{"formula": "orthorhombic Zr2K2O5", "sg": "No. 52", "xc": "r2SCAN+U", "E_f [eV/atom]": -3.15}
{"formula": "orthorhombic SnMg2S4", "sg": "No. 62", "xc": "r2SCAN", "V/N [Å3/atom]": 21.9}
{"formula": "dimorphite (As4S3)", "sg": "Pnma", "xc": "diffusion Monte Carlo on cohesion (with LDA's fixed nodes)", "DMC atomization energy per atom [eV/atom]": 3.01}
{"formula": "trigonal IrNi2Sc3", "sg": "No. 164", "xc": "r2SCAN", "remark": "the crystal is unstable", "energy released on H2 uptake [eV per molecule]": 1.88}
{"formula": "cubic SnCaF6", "sg": "No. 225", "xc": "r2SCAN", "bulk modulus B0 [GPa]": 62}
{"formula": "monoclinic Mn2CuO5", "sg": "No. 15", "xc": "r2SCAN+U+rVV10", "density [g cm⁻³]": 5.50, "formation energy ΔEcp relative to the most competing phases [meV atom⁻¹]": 83}
{"formula": "MnCu2Ag", "sg": "Fm-3m", "xc": "r2SCAN", "theoretical band-gap energy [eV]": 0.00}
{"formula": "monoclinic ScY5N6", "sg": "No. 12", "xc": "HSE06", "theoretical min. direct gap [eV]": 1.56}
{"formula": "orthorhombic Ge2SeS", "sg": "No. 26", "xc": "r2SCAN+rVV10", "density [g cm⁻³]": 4.75, "formation energy ΔEcp relative to the most competing phases [meV atom⁻¹]": 31, "cohesive energy [eV/atom]": 3.72}
{"formula": "tetragonal In6Ba", "sg": "No. 125", "xc": "r2SCAN", "V/N [Å3/atom]": 29.9}
{"formula": "triclinic NiAsO3", "sg": "No. 1", "xc": "the spin-polarised Bethe-Salpeter equation (on G0W0's levels from HSE06)", "lowest d-d exciton energy (BSE) [eV]": 0.36}
{"formula": "hexagonal Ir2K3H9", "sg": "No. 194", "xc": "HSE06", "theoretical band-gap energy [eV]": 3.51}
{"formula": "cubic Pt7Li", "sg": "No. 225", "observed": "volume 14.41 Å³/atom (diffraction)", "xc": "r2SCAN", "V/N [Å3/atom]": 14.8}
{"formula": "BiInTe", "sg": "P-3m1", "case": "(01-13) surface", "xc": "r2SCAN+rVV10", "surface energy per unit area [J/m²]": 0.51}
{"formula": "PdPtGe", "sg": "P4/nmm", "xc": "r2SCAN", "theoretical band-gap energy [eV]": 0.00}
{"formula": "hexagonal Ti5Ge3", "sg": "No. 193", "xc": "r2SCAN", "magnetic moment [μB per atom]": 0.00}
{"formula": "CdZnSi2As4", "sg": "I-4", "xc": "HSE06", "theoretical min. direct gap [eV]": 1.70}
{"formula": "monoclinic PbK2F4", "sg": "No. 14", "xc": "r2SCAN", "V/N [Å3/atom]": 19.6}
{"formula": "orthorhombic Sc5Te2", "sg": "No. 63", "case": "non-spin-polarized", "xc": "r2SCAN", "density [g cm⁻³]": 4.95, "cohesive energy [eV/atom]": 4.27, "total DOS at the Fermi energy [per eV per atom]": 0.998}
{"formula": "monoclinic Pb2TeO5(100) slab", "sg": "No. 15", "xc": "r2SCAN+rVV10", "surface energy per unit area [J/m²]": 0.51}
{"formula": "rhombohedral CaLiI3", "sg": "No. 148", "xc": "HSE06", "theoretical band-gap energy [eV]": 4.86}
{"formula": "tetragonal MnCuTeO6", "sg": "No. 102", "xc": "HSE06", "theoretical min. direct gap [eV]": 1.46}
{"formula": "cubic RhLaTe", "sg": "No. 216", "xc": "r2SCAN", "V/N [Å3/atom]": 25.5}
{"formula": "monoclinic thallium(III) sulfide (Tl2S3)", "sg": "No. 9", "xc": "r2SCAN+rVV10", "shear elastic modulus [GPa]": 11, "Young's modulus of elasticity [GPa]": 29}